DFT results

Cd<sub>3</sub>S<sub>2</sub>Se in P3m1 (ε<sub>biax</sub> = -3% in the (0001) plane) was studied in PET-MAD-S 1.6+D3(BJ) (machine-learned potential) (remark: without LO-TO splitting), where its top optical phonon equals 313 cm⁻¹. Within MACE-MPA-0 (machine-learned potential), ordered ZrSn<sub>0.5</sub>Ge<sub>0.5</sub>O<sub>4</sub> in Cmm2 (remark: without LO-TO splitting) is found to have a top optical phonon of 736 cm⁻¹. Ga<sub>2</sub>ScN<sub>3</sub> in P6<sub>3</sub>mc was studied in PET-OMat-S (machine-learned potential) (remark: without LO-TO splitting), where its top optical phonon equals 682 cm⁻¹. A 2D slab of gallium monosulfide (GaS) (uniaxial strain of +1% in the sheet plane, transverse to the shortest primitive vector, no Poisson relaxation) was studied in DFT-PBE (remark: without LO-TO splitting), where its top optical phonon equals 354 cm⁻¹. Within PET-OMat-S (machine-learned potential), ordered Zn<sub>0.5</sub>Hg<sub>0.5</sub>Se<sub>0.5</sub>Te<sub>0.5</sub> in R3m (lattice parameters set to CdHgSeTe values) (remark: without LO-TO splitting) is found to have a top optical phonon of 137 cm⁻¹. NaCaSb in P4/nmm was studied in DFT-PBEsol (remark: without LO-TO splitting), where its top optical phonon equals 213 cm⁻¹. AlB2-type hafnium diboride (-1.6% [0001] uniaxial strain) was studied in optB88-vdW (remark: without LO-TO splitting), where its top optical phonon equals 777 cm⁻¹. In experiments on unstrained Si (diamond cubic, Fd-3m), the highest zone-centre phonon is 520 cm⁻¹ (single crystal, micro-Raman). elemental silicon (Si) in C2/m (ε<sub>biax</sub> = +1.6% in the (001) plane) was studied in PET-OMat-S (machine-learned potential) (remark: without LO-TO splitting), where its top optical phonon equals 515 cm⁻¹. ordered NbGe<sub>0.5</sub>Sn<sub>0.5</sub> in P-6m2 was studied in PET-MAD-S 1.6 (machine-learned potential) (remark: without LO-TO splitting), where its top optical phonon equals 238 cm⁻¹. Hf2ZrTiO8 in C222 was studied in PET-MAD-S 1.6+D3(BJ) (machine-learned potential) (remark: without LO-TO splitting), where its top optical phonon equals 823 cm⁻¹. Within DFT-PBEsol, YC<sub>6</sub> in P6<sub>3</sub>/mmc (remark: without LO-TO splitting) is found to have a top optical phonon of 1530 cm⁻¹. Sb<sub>6</sub>TeSe<sub>5</sub> in P3m1 was studied in optB88-vdW (remark: without LO-TO splitting), where its top optical phonon equals 186 cm⁻¹. CdZnPbO4 in Pmma was studied in MACE-MPA-0+D3(BJ) (machine-learned potential) (remark: without LO-TO splitting), where its top optical phonon equals 563 cm⁻¹. Within PET-OMat-S (machine-learned potential), Ti2Ta2VN5 in I4mm (remark: without LO-TO splitting) is found to have a top optical phonon of 655 cm⁻¹. palladium monogermanide (PdGe) in P6<sub>3</sub>/mmc was studied in vdW-DF-C09 (remark: doubtful: it relaxed to a cell whose proportions differ from the given one's by over 8%; without LO-TO splitting), where its top optical phonon equals 213 cm⁻¹. Ge<sub>2</sub>C in P-3m1 was studied in DFT-r2SCAN (remark: without LO-TO splitting), where its top optical phonon equals 656 cm⁻¹.